DFT-LDA run on Hf2Pt2Se7Te in P3m1, trigonal finished: mean atomic volume = 22.2 A^3/atom
hybrid DFT (HSE06) run on HfNb2N in P4/nmm, tetragonal, under biaxial strain of +2% in the (001) plane finished: mean atomic volume = 15.3 A^3/atom
DFT (r2SCAN) run on inverse spinel Cd2SnO4 in Imma, orthorhombic finished: mean atomic volume = 14.0 A^3/atom [expt.: Cd2SnO4 (Pbam): volume 12.51 Å³/atom (diffraction)]
DFT-LDA run on NiSnP in F-43m, cubic finished: mean atomic volume = 16.4 A^3/atom
r2SCAN+SOC run on Ca2Rh2Mg in Immm finished: mean atomic volume = 21.3 A^3/atom
MACE-MPA-0 (machine-learned potential) run on TiNiZnIn in F-43m, cubic finished: mean atomic volume = 15.2 A^3/atom
hybrid DFT (HSE06) run on ScIr2Ga in Fm-3m, cubic, under biaxial strain of +2% in the (110) plane finished: mean atomic volume = 15.3 A^3/atom
MACE-MPA-0 (machine-learned potential) run on Sr3TiAl2O9 in P-3m1, trigonal finished: mean atomic volume = 11.7 A^3/atom
DFT (r2SCAN) run on ScInN2 in P4/nmm, -0.75% biaxial strain in the (001) plane finished: mean atomic volume = 12.0 A^3/atom
optB88-vdW run on HfMoSn2S8 in C2/m, monoclinic, under biaxial strain of +0.75% in the (010) plane finished: mean atomic volume = 23.5 A^3/atom
DFT (r2SCAN) run on FrCdCl3 in Pm-3m, cubic finished: mean atomic volume = 29.5 A^3/atom
DFT (r2SCAN) run on Rb2MnI4 in I4/mmm, tetragonal, under biaxial strain of -0.75% in the (001) plane finished: mean atomic volume = 43.0 A^3/atom
r2SCAN+SOC run on Pd2CuSn in I4/mmm, tetragonal finished: mean atomic volume = 15.3 A^3/atom
hybrid DFT (HSE06) run on MgSc3Ag2 in P4/mmm, tetragonal finished: mean atomic volume = 21.3 A^3/atom
DFT (PBEsol) run on La2ZnSi in Pmc21, orthorhombic finished: mean atomic volume = 25.4 A^3/atom
DFT-LDA run on In3Al3NP5 in P3m1 finished: mean atomic volume = 20.7 A^3/atom
BEEF-vdW run on TaNbN2 in P31m, trigonal finished: mean atomic volume = 11.6 A^3/atom
DFT (r2SCAN) run on Sc4Ir2Pt in R-3m, rhombohedral finished: mean atomic volume = 18.8 A^3/atom
DFT (PBEsol) run on HfTiAu2 in P4mm, tetragonal, under biaxial strain of -1.5% in the (001) plane finished: mean atomic volume = 17.4 A^3/atom
MS2 run on PtAu2Cu in Cmmm, orthorhombic finished: mean atomic volume = 15.1 A^3/atom
DFT (PBEsol) run on MgB2SeS3 in Cm, monoclinic, under biaxial strain of +1.5% in the (100) plane finished: mean atomic volume = 17.9 A^3/atom
MACE-MPA-0 (machine-learned potential) run on In2Al2SbAs3 in P-4m2 finished: mean atomic volume = 27.6 A^3/atom
N12 run on KVBr6 in C2/m, monoclinic finished: mean atomic volume = 36.2 A^3/atom
mBEEF run on Ca2VAsO7 in Cm, +0.5% uniaxial strain along [100] finished: mean atomic volume = 15.1 A^3/atom
DFT (r2SCAN) run on Ti4AgC2Sb in P-6m2, hexagonal finished: mean atomic volume = 14.5 A^3/atom
DFT (PBEsol) run on Sc2ZnAl in P4/mmm, tetragonal finished: mean atomic volume = 18.4 A^3/atom
hybrid DFT (HSE06) run on Ga5AlP4Sb2 in Pmm2, -1.5% biaxial strain in the (001) plane finished: mean atomic volume = 22.6 A^3/atom
r2SCAN+SOC run on Ba2Cu3 in R-3m finished: mean atomic volume = 28.7 A^3/atom
r2SCANh run on RbCa3ZnPAs2 in Pmm2, orthorhombic finished: mean atomic volume = 31.1 A^3/atom
hybrid DFT (HSE06) run on NaGeAs in P63mc, hexagonal finished: mean atomic volume = 23.6 A^3/atom
SCAN+rVV10 run on CdI2-type HfSe2, under 1 GPa pressure finished: mean atomic volume = 24.3 A^3/atom
vdW-DF3-opt1 run on As4Se3 in R-3m, rhombohedral finished: mean atomic volume = 22.4 A^3/atom